Computed values

r2SCAN predicts that RaSSrTe in #8 has an average electron effective mass of 0.42 m_e.
BEEF-vdW gives AlO<sub>4</sub>W in #65 a cell volume per atom of 10.2 A^3/atom. In experiments on AlO4W (C2/m), the volume is 9.78 Å³/atom (diffraction).